Simulation summary

PET-OMat-S (machine-learned potential) run on ZnMn3N antiperovskite finished: volume = 11.0 Å^3/atom [observed: volume 11.88 Å³/atom (diffraction)]
DFT (PBEsol) run on monoclinic hafnium oxide, uniaxial strain ∥ [001]: +3% finished: volume = 11.5 Å^3/atom [observed: unstrained HfO2 (P21/c): volume 11.53 Å³/atom (diffraction)]
N12 run on ZnCsRbO2 (space group I4mm) finished: volume = 25.3 Å^3/atom
HSE06 hybrid DFT run on CuInTe2 (copper indium telluride) (space group I-42d), ε_biax = -1.5% in the (110) plane finished: volume = 30.0 Å^3/atom [observed: unstrained CuInTe2 (I-42d): volume 29.33 Å³/atom (diffraction)]